According to r2SCAN, ordered Zr$_{0.5}$Ti$_{0.5}$Ta$_{2}$Mo$_{3}$ (C2/m, no. 12) (at 7.5 GPa) (remark: without LO-TO splitting) has a top zone-centre optical mode of 267 cm⁻¹.
At the r2SCAN level, S4 V1 W2 (C2/m, no. 12) shows a formation enthalpy of -0.83 eV per atom.
According to PET-OMAD-S+D3(BJ) (machine-learned potential), As1 B4 P1 Sb2 (R3m, no. 160) has a formation enthalpy of 0.16 eV per atom.
At the PBEsol level, Al1 Ga5 N6 (Cmmm, no. 65) (+1% biaxial strain in the (001) plane) shows a calculated band gap E$_{g}$ of 0.63 eV.
According to LDA, Ta6CN2 (P-31m) has an atomic volume of 13.1 Å3/atom.
At the PBEsol level, Li2 Mg1 Se3 Sn1 Te1 (Cm, no. 8) shows a compression modulus of 32 GPa.
According to HSE06, Hf2 Mo1 (I4/mmm, no. 139) (remark: without LO-TO splitting) has a top zone-centre optical mode of 160 cm⁻¹.
Measurements on unstrained FeCo2Ga (Fm-3m) find a volume of 11.80 Å³/atom (diffraction). At the r2SCAN level, Heusler FeCo$_{2}$Ga (+1.6% biaxial strain in the (001) plane) shows an atomic volume of 11.6 Å3/atom.
According to PET-OMat-S (machine-learned potential), BaSb2Al2O7 (R32) (+1.2% uniaxial strain along [11-20]) has an atomic volume of 18.0 Å3/atom.
At the PET-OMat-S (machine-learned potential) level, Cu1 Ta3 (P4/mmm, no. 123) shows a C$_{44}$ of 66.57 GPa, a ν$_{H}$ of 0.358, an aggregate compressional wave velocity V$_{P}$ of 4.133 km s⁻¹, a transverse wave speed c$_{T}$ in a polycrystalline solid of 1.946 km s⁻¹ and a Debye temperature from elastic wave velocities of 255.1 K.
At the PET-OMAD-S+D3(BJ) (machine-learned potential) level, Sr2SBr2 (R-3m) (remark: without LO-TO splitting) shows a top zone-centre optical mode of 231 cm⁻¹.
According to HISS, ordered CuAlSe$_{0.5}$S$_{0.5}$Te (C2, no. 5) has a m$_{e}$* of 0.25 mₑ.
At the PBEsol level, O3 Pb2 (P2$_{1}$/c, no. 14) (at 8 GPa) shows a calculated minimum direct band gap of 1.141 eV.
According to PBEsol, Ba1 Mg1 Se2 (Pmmn, no. 59) has a m$_{e}$* of 0.50 mₑ.
According to r2SCAN, Bi1 La1 O6 Rh1 (P312, no. 149) has an atomic volume of 14.5 Å3/atom.
According to OFR2, ordered Y$_{2}$Mg$_{0.5}$Zn$_{0.5}$ (P4/mmm, no. 123) has an atomic volume of 27.1 Å3/atom.
According to SG4, C1 Nb1 Sn1 Ti1 (P6$_{3}$mc, no. 186) has a formation enthalpy of -0.72 eV per atom.
At the EAM (force field) level, Mo2 Ni1 Pt1 (Pmm2, no. 25) shows a Hill shear modulus of 16.37 GPa, a VRH Young's modulus of 47.15 GPa, a ν$_{H}$ of 0.441, an aggregate compressional wave velocity V$_{P}$ of 3.514 km s⁻¹, a transverse wave speed c$_{T}$ in a polycrystalline solid of 1.146 km s⁻¹ and a Debye temperature from elastic wave velocities of 158.0 K.
In the lab, RbCdCl3 (Pnma) shows a formation enthalpy of -1.775 eV per atom (by solution calorimetry). At the PBEsol level, RbCdCl3 (P63/mmc) shows a formation enthalpy of -1.51 eV per atom.
At the DD-r2SCANH level, KHClI (Pm) shows a calculated minimum direct band gap of 6.899 eV.
According to optB88-vdW, Be3ZnSe4 (P-43m) (remark: without LO-TO splitting) has a top zone-centre optical mode of 536 cm⁻¹.
When unstrained CuInS2 (I-42d) is measured, the volume is 21.22 Å³/atom (diffraction). At the LDA level, chalcopyrite CuInS2 (I-42d) (+3% biaxial strain in the (001) plane) shows an atomic volume of 20.6 Å3/atom.
At the HSE06 level, ordered Ga$_{0.5}$Al$_{0.5}$P$_{0.25}$Sb$_{0.75}$ (R3m, no. 160) shows an atomic volume of 26.9 Å3/atom.
According to PBEsol, Ba2 Br1 C1 I1 N2 (Cm, no. 8) (at 3 GPa) has a static relative permittivity of 8.2.